Simulation summary

formula & symmetry & case & experiment & method & remark & result \\
\hline
Ga2Al2SnO8 & C2/m, monoclinic & under biaxial strain of +2% in the (100) plane & - & r2SCAN & - & volume 11.3 Å³ per atom \\
SnSi4C5 & P3m1 & +0.5% biaxial strain in the (11-20) plane & - & PBE & without LO-TO splitting & maximum zone-center phonon frequency (no LO-TO splitting) 893 cm^-1 \\
Sc2Ge2O5 & P-3m1, trigonal & - & - & r2SCAN+rVV10 & - & theoretical band gap 1.08 eV \\
vanadium(V) oxide & I4/mmm, tetragonal & P = 16 GPa & V2O5 (Pmmn) at ambient pressure: volume = 12.91 Å³/atom (diffraction) & PBE & - & volume 13.8 Å³ per atom \\
LaScCr2O6 & R3 & at 5 GPa & - & LDA+U & doubtful & effective mass of electrons 2.39 m_e \\
Hf3GeO8 & P-43m, cubic & - & - & PBE & - & volumetric mass density 9.432 g/cc; mean nearest-neighbour distance 1.970 Å; lattice parameter a 5.060 Å; average distance from the Ge site to its 4 nearest neighbors 1.806 Å \\
ferroferric oxide & I4_1md, tetragonal & - & Fe3O4 (inverse spinel, Fd-3m): saturation moment per atom = 0.586 μB (low temperature) & PBEsol & - & magnetic moment 0.00 Bohr magnetons per atom \\
TaCu2 & Fd-3m & - & - & PBE & - & volume 13.9 Å³ per atom \\
CsEuGa4H4 & P2/m, monoclinic & - & - & r2SCAN & - & magnetic moment 0.67 Bohr magnetons per atom \\
TaHfSe4 & P-6m2, hexagonal & using the TaMoSe4 cell parameters & - & PBE+D3(BJ) & without LO-TO splitting & maximum zone-center phonon frequency (no LO-TO splitting) 275 cm^-1 \\
ordered Zr0.2Ti0.8N & R-3m, rhombohedral & under biaxial strain of +1.6% in the (0001) plane & - & LDA & - & lattice parameter a 3.051 Å; lattice constant c 36.37 Å; volumetric mass density 5.994 g/cc; mean nearest-neighbour distance 2.126 Å; min. Ti–1NN distance 2.114 Å; largest Ti–ligand distance in the first coordination shell 2.120 Å \\
Ag3Cu3Sn2 & Pmm2, orthorhombic & P = 10 GPa & - & PBEsol & - & lattice parameter a 4.390 Å; lattice parameter b 5.638 Å; lattice constant c 4.847 Å; volumetric mass density 10.40 g/cc; mean nearest-neighbour distance 2.701 Å; min. Ag–1NN distance 2.703 Å \\
zinc-blende ZnS & F-43m, cubic & P = 6 GPa & ZnS (β, F-43m) at ambient pressure: band gap = 3.6 eV (0 K) & PBEsol & - & theoretical band gap 2.38 eV \\
Pt7Si4 & Imm2, orthorhombic & - & - & r2SCAN & - & density of states within about 0.4 eV of the Fermi energy 0.296 states/eV per atom \\
Hf2Ti5N7 & C2/m, monoclinic & 52% unlike-species pairs, C2/m ordering & - & PBEsol & - & density of states within about 0.4 eV of the Fermi energy 0.408 states/eV per atom \\
cadmium telluride & P6_422, hexagonal & - & CdTe (F-43m): density = 5.85 g/cm³ (polycrystal, hot-pressed) & PBEsol & - & volumetric mass density 6.559 g/cc; mean nearest-neighbour distance 2.838 Å; lattice parameter a 4.527 Å; lattice constant c 10.27 Å; average distance from the Cd site to its 4 nearest neighbors 2.838 Å \\
CuAu-ordered InGaSb2 & P-4m2 & -1.2% uniaxial strain along [100] & - & MACE-MPA-0 (machine-learned potential) & without LO-TO splitting & maximum zone-center phonon frequency (no LO-TO splitting) 194 cm^-1 \\
Fe2CoPd5 & P4/mmm & +1.5% biaxial strain in the (100) plane & - & PBE & - & theoretical band gap 0.00 eV \\
TaNbRu2Co2 & Imm2 & - & - & AM05 & - & density of states within about 0.2 eV of the Fermi energy 1.371 states/eV per atom \\
zinc-blende boron nitride & - & - & - & rev-vdW-DF2 & - & relative energy E_rel (reference: P63/mmc structure) -7.99 meV per atom \\
ZrVCN & P4/mmm, tetragonal & - & - & PBEsol & doubtful & density of states within about 0.2 eV of the Fermi energy 0.598 states/eV per atom; mean carrier speed at the Fermi energy 4.242 10⁵ m/s; Hill-averaged shear modulus GH 180.0 GPa; Hill Young's modulus EH 443.4 GPa; elastic constant C11 544.9 GPa; elastic constant C12 219.1 GPa \\
Fe2Co3Ni3 & Pmmm & +4.5% biaxial strain in the (001) plane, other dimensions held & - & PBE & - & density of states within about 0.2 eV of the Fermi energy 0.891 states/eV per atom; spin polarization near EF -64.74 %; largest local spin magnetic moment μ_spin 2.854 Bohr magnetons; E_strained − E_unstrained 54.31 meV per atom; average in-plane stress (tensile positive) 15.31 GPa \\
AlCl3 & - & sheet, +1% biaxial strain in its plane & - & PBE & - & hole effective mass mh* harmonically averaged over directions 2.127 m_e; E_strained − E_unstrained 0.886 meV per atom; average in-plane stress (tensile positive) 0.516 N/m \\
ordered Cd0.25Hg0.75Te & P-4m2, tetragonal & - & - & PBEsol & - & E_f -0.20 eV atom⁻¹ \\
MgSnGe2O4 & I4mm, tetragonal & P = 1 GPa & - & rev-vdW-DF2 & - & lattice parameter a 3.717 Å; lattice constant c 17.59 Å; volumetric mass density 4.814 g/cc; mean nearest-neighbour distance 2.052 Å; min. Mg–1NN distance 1.963 Å; largest Mg–ligand distance in the first coordination shell 1.963 Å \\
alpha-PbO2-type titanium dioxide & - & under biaxial strain of +2.4% in the (010) plane & unstrained TiO2 (anatase, I41/amd): smallest direct gap = 3.5 eV & GFN1-xTB (tight binding) & - & theoretical min. direct gap 1.964 eV \\
zirconium germanate & Cmmm, orthorhombic & - & - & PBE & - & hole effective mass mh* harmonically averaged over directions 1.769 m_e; Hill-averaged shear modulus GH 102.3 GPa; Hill Young's modulus EH 261.8 GPa; νH 0.280; longitudinal wave velocity of the polycrystalline aggregate 7.804 km/s \\
SnWO5 & Cm, monoclinic & - & - & r2SCAN & doubtful & hole effective mass mh* harmonically averaged over directions 5.486 m_e \\
zinc telluride & - & under biaxial strain of +2.25% in the (001) plane & - & PBE & - & E_strained − E_unstrained 4.570 meV per atom; average in-plane stress (tensile positive) 1.292 GPa \\
ordered Sn0.25Ge0.625Si0.125 & P3m1, trigonal & - & - & PBEsol & - & lattice parameter a 4.145 Å; lattice constant c 13.59 Å; volumetric mass density 5.162 g/cc; mean nearest-neighbour distance 2.487 Å; min. Ge–1NN distance 2.422 Å; largest Ge–ligand distance in the first coordination shell 2.658 Å \\
In3PAsSb & Cm & +1.5% biaxial strain in the (001) plane & - & PBE & - & largest As–ligand distance in the first coordination shell 2.713 Å; lattice strain perpendicular to the (001) planes -1.284 % \\
ordered Ta0.4Nb0.6C & Immm, orthorhombic & -1.5% uniaxial deformation along [100] & - & PET-OMAD-S (machine-learned potential) & - & volume 10.9 Å³ per atom \\